Computed values

formula & symmetry & case & functional & remark & result & expt. \\
\hline
orthorhombic Al4Co2NiPt & Amm2, No. 38 & - & vdW-DF-C09 & doubtful: it relaxed to a cell whose proportions differ from the given one's by over 8% & average volume per atom 12.4 Å³/atom & - \\
HfTiO4 & C2/m & - & PBE+U & - & calculated bandgap energy 3.46 eV & HfTiO4 (orthorhombic, Pbcn): optical gap = 3.42 eV (film, as deposited, indirect allowed transition, XPS Hf:Ti 0.48:0.52, optical absorption) \\
monoclinic GeSn & P21/m, No. 11 & - & revPBE & - & electronic density of states near the Fermi level (within about 0.4 eV) 0.087 states/eV per atom & - \\
monoclinic AlGaN2 & Cm, No. 8 & - & DFT (PBE) & - & average volume per atom 11.2 Å³/atom & - \\
rhombohedral ClCuGaP & R3m, No. 160 & (11-20) surface plane, 7.7-Å-thick slab & r2SCAN meta-GGA & - & electron affinity χ 3.56 eV & - \\
monoclinic MnP2S6Sn & C2, No. 5 & 2D slab, 1L & DFT-LDA & - & electron affinity χ 4.71 eV & - \\
tetragonal GeMgMn & P4/nmm, No. 129 & (100) surface plane, 7.8-Å-thick slab & RPBE & - & net magnetization 0.86 μ_B/atom & - \\
vacancy-ordered double perovskite Cs2I6Sn & - & (111) surface plane, 20.9-Å-thick slab & DFT (PBEsol) & - & calculated bandgap energy 0.35 eV & - \\
trigonal GaInSb2 & P3m1, No. 156 & - & PET-OMat-S+D3(BJ) (machine-learned potential) & - & bulk elastic modulus 43 GPa & - \\
chalcopyrite MgN2Si & - & (110) surface plane, 8.2-Å-thick slab & PET-OMat-S+D3(BJ) (machine-learned potential) & - & surface energy γ 2.53 J/m^2 & - \\
hexagonal BaPtSb & P-6m2, No. 187 & (11-20) surface plane, 6.9-Å-thick slab & DFT (PBE) & - & WF 3.37 eV & - \\
t-HfO2 & - & (100) surface plane, 7.1-Å-thick slab & DFT (PBEsol) & - & surface energy γ 1.20 J/m^2 & - \\
CuPt-ordered AsGa2Sb & R3m, No. 160 & point defect Sn_Sb, 14.3% Sn-doped & DFT (PBE) & - & cell parameter a 4.223 angstrom; cell length c 20.95 angstrom; ⟨d⟩ from the doped site to its 4 NNs 2.619 angstrom; relative change in volume per atom -0.004 % & - \\
rhombohedral BiI3 & - & - & PBE+D3(BJ) & - & average volume per atom 42.2 Å³/atom & volume = 42.23 Å³/atom (diffraction) \\
tetragonal ClOY & - & (100) surface plane, 3.9-Å-thick slab & DFT (PBEsol) & - & electron affinity χ 1.89 eV & - \\
tetragonal BaBiSr & I4/mmm, No. 139 & (100) surface plane, 7.6-Å-thick slab & DFT (PBEsol) & - & calculated bandgap energy 0.00 eV & - \\